At the HSE06+D3(BJ) level, VMo$_3$S$_7$Se (P3m1) shows a largest spin moment on one atom of 1.029 μB.

According to r²SCAN+rVV10, C$_{16}$Co$_2$F$_{24}$Se$_8$ (P$\bar{1}$) has a largest spin moment on one atom of 1.038 μB.

At the r²SCAN-L level, Rb$_2$LiNiF$_6$ (Fm$\bar{3}$m) ((001)-layered antiferromagnetic order) (remark: doubtful: the cells may differ in a second way, such as a distortion that only some of them made, so their differences needn't come from the stated change) shows a largest spin moment on one atom of 0.814 μB.

According to HSE06, LuMn$_4$Cu$_3$O$_{12}$ (Im$\bar{3}$) (keeping the LuV$_4$Cu$_3$O$_{12}$ lattice) (remark: doubtful) has a largest spin moment on one atom of 3.260 μB.

According to r²SCAN, MgV$_2$P$_2$O$_{10}$ (C2/m) (under uniaxial strain of +2% in the [010] direction, other dimensions fixed) has a largest spin moment on one atom of 1.049 μB, an energy relative to the unstrained cell of 3.671 meV/atom and a uniaxial stress, positive in tension of 5.434 GPa.

At the rVV10 level, ZnCoS$_2$ (P$\bar{4}$m2) shows a largest spin moment on one atom of 1.953 μB and a hole mass (harmonic mean over directions) of 1.913 m_e.

According to r²SCANh, MgCdCoAs$_2$O$_8$ (P1) ((001) plane strained biaxially by +0.8%) has a largest spin moment on one atom of 2.734 μB.

At the SCAN level, Cu$_2$MnGeS$_4$ (I$\bar{4}$2m) shows a largest spin moment on one atom of 4.357 μB. Experimentally, Cu2MnGeS4 (Pmn21) has an ordered moment of 4.3 μB (for Mn, neutron diffraction).

According to HSE06, CsNiIrCl$_6$ (P312) has a largest spin moment on one atom of 1.644 μB.

According to HSE06, CrPb$_2$ (P6$_2$22) has a largest spin moment on one atom of 4.178 μB.

At the HSE06 level, CsRbNiBr$_5$ (Imm2) shows a largest spin moment on one atom of 1.113 μB.

At the TM level, CrGa2TeO8 (Cmmm, #65) (+2.4% (001) biaxial strain) (remark: doubtful: the cell isn't fully relaxed) shows a largest spin moment on one atom of 1.980 μB, an energy relative to the unstrained cell of 12.41 meV/atom and a mean in-plane stress, positive in tension of 7.847 GPa.

According to HSE06, Ce2O3 (P-3m1) (-4.5% biaxial strain in the (11-20) plane) has a largest spin moment on one atom of 0.972 μB.

At the HISS level, Ti$_4$CoSe$_8$ (C2/m) shows a largest spin moment on one atom of 1.959 μB.

According to TPSSh, FeTeCl$_7$ (P1) has a largest spin moment on one atom of 3.866 μB.

According to HSE06, CrV$_2$MoO$_6$ (R3) (remark: doubtful) has a largest spin moment on one atom of 2.658 μB.

At the r²SCAN+rVV10 level, Cu$_2$GaFeO$_4$ (P$\bar{6}$m2) shows a largest spin moment on one atom of 4.039 μB.

At the AM05+SOC level, NiB$_2$SiO$_6$ (R$\bar{3}$) shows a largest spin moment on one atom of 1.586 μB and a largest orbital moment on one atom, in size of 0.143 μB.

According to B1WC, Li$_3$CeSb$_2$ (P$\bar{3}$m1) (sheared by +3.6% between the [11$\bar{2}$0] and [1$\bar{1}$00] axes) has a largest spin moment on one atom of 0.986 μB.

At the WC level, Pb$_4$MnSe$_2$Te$_3$ (I4mm) ((001) plane strained biaxially by -1.2%) (remark: not the ground state) shows a largest spin moment on one atom of 4.585 μB.

According to MS-PBEl, BaSrMnO$_4$ (I4mm) has a largest spin moment on one atom of 2.659 μB.

According to HSE06, Nb$_2$FeIr$_2$CoAl$_2$ (P$\bar{4}$m2) has a largest spin moment on one atom of 2.893 μB.

At the HSEsol level, Ca$_3$GdNP$_2$ (Immm) shows a largest spin moment on one atom of 6.872 μB.

At the r²SCAN level, Rb$_2$MoF$_6$ (P$\bar{3}$m1) shows a largest spin moment on one atom of 1.695 μB and a median energy of the optical transitions of 12.42 eV.

At the TASK level, Cs$_2$PuO$_2$Cl$_4$ (C2/m) shows a largest spin moment on one atom of 2.661 μB.

According to r²SCAN, Tl$_2$LiMnH$_6$ (P$\bar{3}$m1) (pressurized to 2 GPa) has a largest spin moment on one atom of 1.680 μB and an orbital moment of the most magnetic element of -0.018 μB.

According to HSE03, Ca$_2$VCrF$_{10}$ (P$\bar{1}$) (pressurized to 6 GPa) has a largest spin moment on one atom of 2.857 μB.

According to HSE06, CsVAs$_2$O$_7$ (C2) ((010) plane strained biaxially by +1.5%) has a largest spin moment on one atom of 1.875 μB.

According to LDA, KLiMnCl$_6$ (P312) has a largest spin moment on one atom of 2.757 μB.

According to r²SCAN, SrCu$_3$Ge$_4$O$_{12}$ (Im$\bar{3}$) ((001) plane strained biaxially by +2%, remaining dimensions unchanged) has a largest spin moment on one atom of 0.664 μB, an energy relative to the unstrained cell of 11.30 meV/atom and a mean in-plane stress, positive in tension of 9.847 GPa.

At the HSE06 level, GdOCl (P4/nmm) (under uniaxial strain of +3% in the [001] direction) shows a largest spin moment on one atom of 6.847 μB.

According to PBEsol, VPtAl (P6$_3$/mmc) ((10$\bar{1}$0)-layered antiferromagnetic order) (remark: doubtful) has a largest spin moment on one atom of 0.399 μB.